Simulation summary

| formula | space group | case | experiment | method | remark | result |
|---|---|---|---|---|---|---|
| monoclinic TiZrH4 | C2/m, #12 | Bi_Zr defect, site fraction 1/4 | - | MS2 | - | DOS near EF (about ±0.4 eV) 0.354 states/eV per atom |
| TiGeSi | F222 | - | - | r2SCAN | - | DOS near EF (about ±0.4 eV) 0.353 states/eV per atom |
| Heusler AlRu2Ti | - | Hf_Ti defect, site fraction 1/8 | - | r2SCAN | doubtful | DOS near EF (about ±0.4 eV) 0.714 states/eV per atom |
| Fe3CoB2 | Fmm2 | under +1.6% of biaxial strain in the (010) plane ({110} on the underlying tetragonal axes) | - | LDA | - | DOS near EF (about ±0.4 eV) 0.897 states/eV per atom; spin polarization near EF -10.42 %; highest spin magnetic moment among all atomic sites 1.596 μ_B |
| orthorhombic SrBaSi12 | Amm2, #38 | - | - | LAK | - | DOS near EF (about ±0.4 eV) 0.229 states/eV per atom |
| orthorhombic IrRuO4 | Cmmm, #65 | -1.5% biaxial strain in the (100) plane, {110} in the parent tetragonal cell | - | LAK | - | DOS near EF (about ±0.4 eV) 0.459 states/eV per atom |
| VSnS4 | P2/m | - | - | PBE+D3(BJ) | not the ground state | DOS near EF (about ±0.4 eV) 0.508 states/eV per atom; highest spin magnetic moment among all atomic sites 0.811 μ_B |
| monoclinic Pt4GeSi3 | Pm, #6 | H_i⁰ defect, 32-atom supercell | - | r2SCAN | - | DOS near EF (about ±0.4 eV) 0.247 states/eV per atom |
| A15 SnZr3 | - | - | - | PBEsol | - | DOS near EF (about ±0.4 eV) 1.264 states/eV per atom |
| orthorhombic BaGe5 | Imma, #74 | - | - | vdW-DF-cx | - | DOS near EF (about ±0.4 eV) 0.281 states/eV per atom |
| orthorhombic WTaO4 | Cmmm, #65 | Br_O defect (next to 2 Ta and 1 W), 12.5% Br-doped | - | r2SCAN | doubtful: a reported test of magnetic order or of stability may not show what is said of it | DOS near EF (about ±0.4 eV) 0.370 states/eV per atom |
| hexagonal ZrHf5N6 | P-62m, #189 | - | - | r2SCAN | - | DOS near EF (about ±0.4 eV) 0.248 states/eV per atom |
| rhombohedral Bi3Se4 | R-3m, #166 | V_Se⁰ defect (6-fold site), 28-atom supercell | - | r2SCAN+D3(BJ) | doubtful | DOS near EF (about ±0.4 eV) 0.069 states/eV per atom |
| orthorhombic platinum silicide | - | - | - | LDA | - | DOS near EF (about ±0.4 eV) 0.262 states/eV per atom |
| Fe5Ni3 | C222 | under +2% of biaxial strain in the (001) plane ({110} on the underlying cubic axes) | - | LDA | - | DOS near EF (about ±0.4 eV) 1.171 states/eV per atom; spin polarization near EF -33.21 %; highest spin magnetic moment among all atomic sites 2.554 μ_B |
| orthorhombic ScMgB4 | Pmmm, #47 | V_B⁰ defect (site 1 of 2), 24-atom supercell | - | PBEsol | - | DOS near EF (about ±0.4 eV) 0.294 states/eV per atom |
| tetragonal AgTi2 | I4/mmm, #139 | ε_biaxial = +2%, strain plane (001) | - | LDA | - | DOS near EF (about ±0.4 eV) 0.718 states/eV per atom |
| orthorhombic ZnTiTaSi | Fmmm, #69 | - | - | PBE | - | DOS near EF (about ±0.4 eV) 0.554 states/eV per atom |
| V2CoNiSi2 | R3m | neutral Ni vacancy, 24-atom cell | - | PBE | doubtful | DOS near EF (about ±0.4 eV) 0.560 states/eV per atom |
| monoclinic Pt4GeSi | C2/m, #12 | Sb_Si defect, site fraction 1/4 | - | PW91 | - | DOS near EF (about ±0.4 eV) 0.278 states/eV per atom |
| rhombohedral Ni3PtSi4 | R3, #146 | Ge_Si defect (next to 6 Ni, 1 Pt and 6 Si), 12.5% Ge-doped | - | PBE | - | DOS near EF (about ±0.4 eV) 0.383 states/eV per atom |
| hexagonal WTaTe4 | P-6m2, #187 | - | - | WC | - | DOS near EF (about ±0.4 eV) 0.449 states/eV per atom |
| monoclinic Sn4CuAu3 | P2/m, #10 | Ga_Au defect (site 1 of 3), 8.33% Ga-doped | - | PBEsol | doubtful: the k-mesh, or the interpolation on it, may be too coarse | DOS near EF (about ±0.4 eV) 0.360 states/eV per atom |
| orthorhombic IrNiGeSi | Pmm2, #25 | - | - | PW91 | - | DOS near EF (about ±0.4 eV) 0.318 states/eV per atom |
| Ru3Rh2Al5 | C2/m | - | - | r2SCAN | doubtful | DOS near EF (about ±0.4 eV) 0.396 states/eV per atom |
| rhombohedral PtNiCo6Si8 | R3, #146 | - | - | PBEsol | - | DOS near EF (about ±0.4 eV) 0.360 states/eV per atom |
| Sn6C5Ge | P3m1 | N substituting for C (site 2 of 5), 20% N | - | rev-vdW-DF2 | doubtful: the average over energy may be far from the value at the Fermi level itself, and can even change the other way | DOS near EF (about ±0.4 eV) 0.287 states/eV per atom |
| Co3NiSi8 | Cmmm | Ge substituting for Si (next to 2 Co and 2 Ni), 6.25% Ge | - | PBEsol | - | DOS near EF (about ±0.4 eV) 0.268 states/eV per atom |
| Ta3WMo2 | Amm2 | - | - | rSCAN | - | DOS near EF (about ±0.4 eV) 0.675 states/eV per atom |
| spinel nickel chromite | Fd-3m, #227 | - | NiCr2O4 (Fddd): ordered moment = 1.83 μB (for Ni, 2 K, neutron powder diffraction) | PBEsol | - | DOS near EF (about ±0.4 eV) 0.510 states/eV per atom; spin polarization near EF 97.03 %; highest spin magnetic moment among all atomic sites 2.635 μ_B |
| Al3V3C4O4 | Pm | - | - | optB88-vdW | - | DOS near EF (about ±0.4 eV) 0.304 states/eV per atom; spin polarization near EF 58.76 %; highest spin magnetic moment among all atomic sites 1.203 μ_B |
| trigonal Nb4Zr8CN11 | P-3m1, #164 | - | - | AM05 | - | DOS near EF (about ±0.4 eV) 0.356 states/eV per atom |